Computed values

Zr8S13Cl [R3] | r2SCAN meta-GGA | bulk modulus B 53 GPa
Ca2Al3O6 [#217] | HSEsol | calculated direct band gap 1.91 eV | volumetric mass density 2.39 g/cm3 | decomposition energy (negative if stable) 73 meV per atom
LuScIr2 [Fm-3m] | r2SCAN meta-GGA | volumetric mass density 14.27 g/cm3 | decomposition energy (negative if stable) 22 meV per atom | E_coh per atom 6.70 eV atom⁻¹ | D(EF) 0.26 per eV per atom
CaSnN2 [#166] | QSGW with the vertex | Eg (QSGW with vertex corrections) 3.16 eV | minimum direct band gap from QSGW with vertex corrections 3.21 eV [observed: band gap = 2.3 eV (UV-vis diffuse reflectance)]
CdZrSnS4(100) surface [#74] | r2SCAN+rVV10 | γ_surf 0.34 J/m^2
CaLa(O2)2F [Cmcm] | r2SCAN meta-GGA | phonon frequency ω of the strongest Raman-active mode with ω > 50 cm⁻¹ 875 cm-1 | Raman scattering efficiency of the strongest peak above 50 cm⁻¹ 124.2 10⁻⁹ per cm and steradian | total Raman efficiency S_tot for shifts above 50 cm⁻¹ without LO lines 316.9 10⁻⁹ per cm and steradian | fraction of the total integrated Raman intensity in the strongest peak 39 % | highest zone-centre vibrational wavenumber excluding the longitudinal-optical (LO) shift 880 cm-1
barium pyrocarbonate [#33] | HSE06 hybrid DFT | calculated band gap 7.04 eV
AgBiTi2O6 [#146] | r2SCAN meta-GGA | calculated band gap 2.41 eV
ordered Sn0.5Ge0.5S(001) surface [#31] | r2SCAN+rVV10 | γ_surf 0.36 J/m^2
TaNiGe [#62] | r2SCAN, Reuss's bound at 300 K | BR (300 K, r2SCAN) 207.9 GPa
NaLi2BaYCd2Sb4 [#11], temperature: 600, bands: hse06, carriers: electrons, doping: 19 | AMSET without the carriers' screening of phonons (r2SCAN's bands fitted to HSE06's, with spin-orbit coupling) | AMSET-predicted Seebeck coefficient α at 600 K for 10¹⁹ cm⁻³ electron doping -371 μV/K | maximum n-type power factor at 600 K (AMSET) 14.1 μW/(cm K²) | maximum n-type power factor along the best axis at 600 K (AMSET) 21.0 μW/(cm K²) | best-to-worst-axis S²σ ratio at 600 K from AMSET, at the electron concentration that maximizes the best-axis S²σ 8.7 | peak dimensionless figure of merit for electron carriers at 600 K with an assumed phonon thermal conductivity κph 0.58
hexagonal diamond elemental silicon(21-30) surface | r2SCAN meta-GGA | ionization energy 5.14 eV [observed: Si (phase not stated): ionisation energy = 5.15 eV (single crystal, cleaved surface, high-resistivity range, photoelectric threshold)]
TlLaS2 [#166], carriers: holes | a model fitted to full electron-phonon transport (PBEsol, on bands fitted to HSE06's) | optimised power factor S²σ for hole doping (directional mean, model calibrated on full matrix elements) 2.6 μW/(cm K²)
LaCuO3 [#62], temperature: 300 | Boltzmann equation in PET-MAD, on a structure that the potential relaxed and DFT didn't | average phonon thermal conductivity at 300 K from Boltzmann transport with an ML potential 6.07 W/m-K | largest principal value of the lattice thermal conductivity tensor at 300 K (machine learning interatomic potential, phonon BTE) 8.31 W/m-K | smallest principal value of the MLIP-based BTE lattice thermal conductivity tensor at 300 K 4.87 W/m-K | κL,max/κL,min at 300 K (MLIP, BTE) 1.71 | mean lattice contribution to the thermal conductivity at 300 K with all elements monoisotopic (Boltzmann equation, machine-learnt potential) 6.10 W/m-K | mean ratio of phonon linewidth to phonon frequency at 300 K from the Boltzmann equation with MLIP force constants 1.87 %
DyMg2Rh3 [P4/mmm] | r2SCAN meta-GGA | 300 K resistivity of 8-nm-wide square nanowires calculated with the r²SCAN functional 12.6 uOhm cm
SnC2Sb3 [#156] | DFT (PBEsol) | net magnetization 0.00 μ_B/atom